Calculated properties

At the DFT (PBEsol) level, SnGe2Si3N8 in Pm, #6 ([001] axis strained uniaxially by +2%) shows a theoretical band gap of 2.20 eV.
According to rev-vdW-DF2, h-BN in P63/mmc (at 4 GPa) has a theoretical band gap of 3.07 eV. As measured, BN (hexagonal, P63/mmc) at ambient pressure has a band gap of 5.9 eV (direct).
At the GW (G0W0 from LDA) level, marcasite-type RuP2 in Pnnm (remark: doubtful: the step to a band edge, which was taken from another method's bands, may not hold here) shows a theoretical band gap of 0.66 eV. In the lab, RuP2 (Pnnm) shows a band gap of 0.8 eV (298 K, handbook value).
According to GW (G0W0 from PBE), R-niobium(V) oxide has a theoretical band gap of 3.59 eV. Measurements on Nb2O5 (phase not stated) find a band gap of 3.4 eV (approximate).
According to HSE06@PBE, SnSi2C3 in Cm has a theoretical band gap of 1.76 eV.
According to DFT (PBEsol), Fe2PtPdNi4 in Pmmm, #47 (using the Fe2CoPdNi4 cell parameters) has a theoretical band gap of 0.00 eV.
At the GW (G0W0 from PBE) level, Ge2Sc2Te5 in P-3m1, #164 ((0001) in-plane biaxial strain of +2%) shows a theoretical band gap of 1.00 eV.
According to DFT (PBE), AlTaO4 in Pbcn (-1% uniaxial strain along [010]) has a theoretical band gap of 3.40 eV.
At the r2SCAN+SOC level, HfTiN in Cmmm, #65 ([010] axis strained uniaxially by -1.2%) shows a theoretical band gap of 0.00 eV.
According to GLLB-SC, strontium selenogallate in Cccm, #66 has a theoretical band gap of 3.19 eV.
According to revTPSS, tantala in Cmmm, #65 has a theoretical band gap of 2.19 eV. Experiment gives Ta2O5 (phase not stated) a band gap of 4.0 eV (approximate).
At the DFT-LDA level, SnSi11 in Cm, #8 shows a theoretical band gap of 0.28 eV.